First-principles data

## rock-salt SnS (space group #225)
MACE-MPA-0 (machine-learned potential) results
E_f: -0.40 eV/atom
experiment: SnS (Pnma): formation enthalpy = -100 kJ/mol

## AlCdBr5 (space group #71)
DFT-PBEsol results
E_f: -0.93 eV/atom

## SrSiF6 (space group #148)
DFT (LDA) results
E_f: -3.95 eV/atom

## TaAgF6 (space group #132)
DFT-HSE06 results
E_f: -2.89 eV/atom

## Ta4O5 (space group #87)
DFT-r2SCAN results
E_f: -1.88 eV/atom

## CsNa2As (space group Fm-3m)
DFT-PBEsol results
E_f: -0.28 eV/atom

## Ta2Ag (space group Fmmm)
RPA@r2SCAN results
remark: doubtful: it includes the strain energy of another functional's geometry
E_f: 0.16 eV/atom

## AlB3N3P (space group #187)
rev-vdW-DF2 results
E_f: 1.39 eV/atom

## HgZnSi2O6 (space group P3m1)
DFT (LDA) results
remark: doubtful: it includes the strain energy of another functional's geometry
E_f: -1.72 eV/atom

## ordered Zr0.5Ti0.5Pt5 (space group #12)
BEEF-vdW results
remark: doubtful: it includes the strain energy of another functional's geometry
E_f: -0.62 eV/atom

## PdPtAu7 (space group P-31m)
PET-OMat-S (machine-learned potential) results
E_f: -0.03 eV/atom

## Ga2Ag2Y (space group #139)
DFT-HSE06 results
E_f: -0.29 eV/atom

## InPt2Zr (space group #221)
DFT-HSE06 results
remark: doubtful: it includes the strain energy of another functional's geometry
E_f: -0.96 eV/atom

## Nb6C5As (space group #162)
MS2 results
remark: doubtful: it includes the strain energy of another functional's geometry
E_f: -0.31 eV/atom

## PbZn4Cu5 (space group #123)
DFT-HSE06 results
remark: doubtful: it includes the strain energy of another functional's geometry
E_f: -0.01 eV/atom

## CoPt3Hf4 (space group #6)
DFT-r2SCAN results
E_f: -0.97 eV/atom

## Bi2Ta6P (space group #189)
MACE-MPA-0 (machine-learned potential) results
E_f: 0.01 eV/atom

## Pb2SrN2 (space group #164)
PET-MAD-S 1.6 (machine-learned potential) results
E_f: -0.26 eV/atom

## HgCaSr4 (space group #123)
DFT-r2SCAN results
E_f: -0.19 eV/atom

## Nb2WIrO8 (space group Imm2)
DFT-PBEsol results
E_f: -2.08 eV/atom

## Al3AuNi4 (space group #123)
DFT-r2SCAN results
E_f: -0.52 eV/atom

## TaPt6Sn (space group P4/mmm)
LAK results
remark: doubtful: it includes the strain energy of another functional's geometry
E_f: -0.50 eV/atom

## RhSc2Lu4O12 (space group #1)
DFT-PBEsol results
E_f: -2.96 eV/atom

## TlSe-type InGaSe2 (space group I4/mcm)
DFT-r2SCAN results
E_f: -0.59 eV/atom

## Zr4MgN5 (space group #87)
DFT-PBEsol results
E_f: -1.78 eV/atom

## In2Al3AsBi4 (space group #160)
DFT-r2SCAN results
E_f: -0.09 eV/atom

## La4CoBi2 (space group Cmmm)
SevenNet-l3i5 (machine-learned potential) results
remark: doubtful: it relaxed to a cell whose proportions differ from the given one's by over 8%
E_f: -0.64 eV/atom

## ZnHgSSe (space group P3m1)
DFT-PBEsol results
E_f: -0.43 eV/atom

## cinnabar (HgS)
DFT-r2SCAN results
remark: doubtful: it includes the strain energy of another functional's geometry
E_f: -0.27 eV/atom
experiment: formation enthalpy = -58.2 kJ/mol, or -0.302 eV/atom (298 K, red form)

## NiSr3 (space group #182)
DFT-r2SCAN results
E_f: 0.04 eV/atom

## Ga3Rh2Mg2 (space group #12)
DFT-r2SCAN results
E_f: -0.57 eV/atom

## PtPd7Zr4Mg4 (space group #8)
optPBE-vdW results
remark: doubtful: it includes the strain energy of another functional's geometry
E_f: -0.71 eV/atom